Calculated properties

According to r2SCAN, C15 LaRh₂ (remark: without LO-TO splitting) has a highest-frequency Γ mode without LO–TO splitting of 233 cm^-1.

At the r2SCAN+SOC level, CsBaF₃ in R3c, No. 161 shows a mean atomic volume of 24.9 Å³/atom.

At the r2SCAN level, InGaAl₂P₂Sb₂ in P2, No. 3 (+2.4% (001) biaxial strain) (remark: without LO-TO splitting) shows a highest-frequency Γ mode without LO–TO splitting of 363 cm^-1.

At the PBEsol level, Sc2InGa2N5 in I4mm shows a hole eff. mass (directional harmonic avg.) of 0.604 m_0.

At the PBEsol level, K₂Zn₂AsSb in P6̄m2, No. 187 shows a formation enthalpy of -0.38 eV atom⁻¹.

According to PBEsol, AlScN₂ in C2/m, No. 12 has a lowest zone-centre optic mode frequency (negative when imaginary) of 193.8 cm^-1.

According to BEEF-vdW, NbWAlCu in Pmm2, No. 25 has a density of electronic states g(E) within roughly 0.2 eV on either side of the Fermi level of 0.703 states/eV per atom and an average Fermi velocity of 3.018 10⁵ m/s.

According to HSE06, CaCuAgIn in F4̄3m, No. 216 has a lowest zone-centre optic mode frequency (negative when imaginary) of 66.30 cm^-1.

At the r2SCAN level, In₄GaSb₅ in Imm2, No. 44 (-2.4% (001) biaxial strain) shows a mean atomic volume of 33.0 Å³/atom.

At the SCAN+rVV10 level, HfPt5 in Cmmm shows a density of electronic states g(E) within roughly 0.2 eV on either side of the Fermi level of 0.710 states/eV per atom.

According to HISS, α-AuTi3 in Pm-3m has a lowest zone-centre optic mode frequency (negative when imaginary) of 140.8 cm^-1.

According to BEEF-vdW, Ti2Ge in I4/mmm has an ab-plane ρ × λ of 29.03 10⁻¹⁶ Ω m² and a ρλ along the c-axis of 14.79 10⁻¹⁶ Ω m².

At the PET-OMat-S (machine-learned potential) level, L12 FePt₃ (+1.6% (001) biaxial strain) (remark: not the ground state) shows an energy relative to the unstrained structure of 5.276 meV atom⁻¹ and a half-trace of the in-plane stress tensor (compression negative) of 3.457 GPa.

At the r2SCAN level, Ta₂RhCo in P4/mmm, No. 123 shows a mean atomic volume of 14.7 Å³/atom.

At the MACE-MPA-0 (machine-learned potential) level, Ti₂WAl₅ in Pmm2, No. 25 (remark: without LO-TO splitting) shows a highest-frequency Γ mode without LO–TO splitting of 354 cm^-1.

At the SevenNet-l3i5 (machine-learned potential) level, SrYAlGa₃ in R3m, No. 160 shows a K_0 of 61 GPa.

According to r2SCAN, Cu₂MnGeSe₄ in I4̄2m, No. 121 has a formation enthalpy of -0.46 eV atom⁻¹.

At the RPA@r2SCAN level, SrCaAuBi in F4̄3m, No. 216 shows a formation enthalpy of -0.90 eV atom⁻¹.

According to PBEsol, Mg2ZnCdSn2O8 in Imm2 has a mean atomic volume of 12.1 Å³/atom.

According to HSE06, beta-Y₂Si₂O₇ (biaxially strained by +2% in the (001) plane, cell otherwise fixed) has a calculated energy band gap of 6.32 eV.

According to HISS, CoAgTe4 in P2/m (at 0.5 GPa) has a lowest zone-centre optic mode frequency (negative when imaginary) of 63.99 cm^-1.

At the SG4 level, CsNaPH in P3m1, No. 156 (at p = 3 GPa) (remark: without LO-TO splitting) shows a highest-frequency Γ mode without LO–TO splitting of 2159 cm^-1.

According to optB88-vdW, SrMnSn in P4/nmm (remark: not the ground state) has a magnetic moment per atom of 1.26 μB per atom.

According to PBEsol, Hf₂TiTaN in P4/mmm, No. 123 has a mean atomic volume of 16.1 Å³/atom.

According to PET-OMat-S (machine-learned potential), InAl2NP2 in Imm2 has a K_0 of 91 GPa.

According to r2SCAN, Ni₁₀SnSb in C2/m, No. 12 has an average distance from Sb to its 12 nearest neighbors of 2.585 Å and an average distance from Sn to its 12 nearest neighbors of 2.592 Å.

At the SOGGA level, Hg₂ZnSe₃ in P3m1, No. 156 (remark: without LO-TO splitting) shows a highest-frequency Γ mode without LO–TO splitting of 216 cm^-1.

According to r2SCAN, RuNiCuAl₂ in I4mm, No. 107 (uniaxial [110] strain of +1.2%) has a strain averaged over the two transverse directions of -0.307 %.

According to PBEsol, tetragonal ZrO₂ (uniaxial [001] strain of -1%) (remark: without LO-TO splitting) has a highest-frequency Γ mode without LO–TO splitting of 651 cm^-1. Measurements on unstrained ZrO2 (tetragonal, P42/nmc) find a highest zone-centre phonon of 648 cm⁻¹ (powder, Raman spectroscopy).

At the r2SCAN level, Sc₄In₂AlN₇ in R3m, No. 160 shows a lowest zone-centre optic mode frequency (negative when imaginary) of 73.06 cm^-1, a directionally averaged lattice thermal conductivity κ_L at 300 K of 8.066 W/mK, a 300 K lattice thermal conductivity (LTC) transverse to the c axis of 8.772 W/mK and a mean κ_lat of the monoisotopic crystal at T = 300 K of 8.071 W/mK.

According to HSE06, Sc₂GaP in Cmcm, No. 63 (biaxially strained by +1% in the (001) plane, cell otherwise fixed) has a density of electronic states g(E) within roughly 0.2 eV on either side of the Fermi level of 0.373 states/eV per atom, an energy relative to the unstrained structure of 2.584 meV atom⁻¹ and a half-trace of the in-plane stress tensor (compression negative) of 2.079 GPa.

According to LDA, CrSnO2 in P63/mmc (+0.75% biaxial strain in the (11-20) plane) has a calculated energy band gap of 0.00 eV.